MnNiBi2 (P-3m1) by SevenNet-l3i5 (machine-learned potential) → lowest optical phonon at the zone centre (negative if imaginary) 83.79 cm⁻¹
Ge3N8Sn3 (Pm) by GGA-PBEsol → volume 14.4 Å³/atom
BaO6SrZr2 (Cmmm) by rigid-ion Morse (force field) → volume 14.6 Å³/atom
CdI2 (cadmium diiodide), isolated sheet by r²SCAN → calculated band gap 3.20 eV
smithsonite (ZnCO3) (R-3c), +0.8% biaxial strain in the (0001) plane by r²SCAN → volume 9.4 Å³/atom; vs expt.: unstrained ZnCO3 (R-3c): volume 9.39 Å³/atom (diffraction)
InAlSbAs (R3m) by revPBE → density of states at the Fermi level 0.026 states/eV per atom
Eu2CrGa8 (P4/mmm) by PBE+U → calculated gap between filled and empty bands at the mesh's k-points, which can be wider than the band gap (0 if under 0.1 eV) 0.00 eV
Ti2NbN3 (I4/mmm) by GGA-PBEsol → formation energy -1.71 eV/atom
MoSSe (Imm2) by r²SCAN → calculated smallest direct gap 1.452 eV
β-trisilicon tetranitride by PET-OMAD-S (machine-learned potential) → energy relative to the Fd-3m structure -73.79 meV/atom
CsCl-type AlRh by BLYP → volume 14.2 Å³/atom
LiBiO3 (R-3) by GGA-PBEsol → mean electron effective mass 0.35 m_e
Ge2MgO3 (P4mm) by HSE06@PBE → calculated smallest direct gap 2.349 eV
GeCSe4 (Cc) by HSE06@PBE → calculated smallest direct gap 2.004 eV
Mg2PbP2 (P-4m2) by GGA-PBE → lattice constant a 3.773 Å, lattice constant c 7.836 Å, density 4.729 g/cm³, mean distance to the nearest neighbour 2.716 Å
CdCo2Dy2 (Pbam) by GGA-PBE → volume 19.8 Å³/atom
Ge3Si3N8 (P-6) by PET-OMat-S (machine-learned potential) → volume 11.6 Å³/atom
CoCrCu2O4 (C2/m) by PBE+U → lattice constant a 21.02 Å, lattice constant b 2.911 Å, lattice constant c 5.489 Å, β of the conventional cell 99.40 °
B6N5P (P-6m2) by HSE06@PBE → calculated band gap 0.68 eV
fluorite ceric oxide, [110] axis strained by +2%, remaining dimensions unchanged by GGA-PBE → energy relative to the unstrained cell 3.981 meV/atom, uniaxial stress, positive in tension 4.822 GPa
Nb2O7Pb2 (Fd-3m), biaxially strained by -2.4% in the (001) plane, cell otherwise fixed by r²SCAN → calculated band gap 1.10 eV
GaS (gallium monosulfide), isolated sheet, uniaxial strain of +0.8% in the sheet plane, transverse to the shortest primitive vector by GGA-PBE (remark: without LO-TO splitting) → highest zone-center phonon frequency 346 cm-1
Al2Ga2GeO8 (C2/m), -0.5% axial strain in the [010] direction by r2SCAN+rVV10 → hole mass (harmonic mean over directions) 2.914 m_e
O8SiSn3 (P2/m) by LAK (remark: doubtful: it includes the strain energy of another functional's geometry) → formation energy -2.10 eV/atom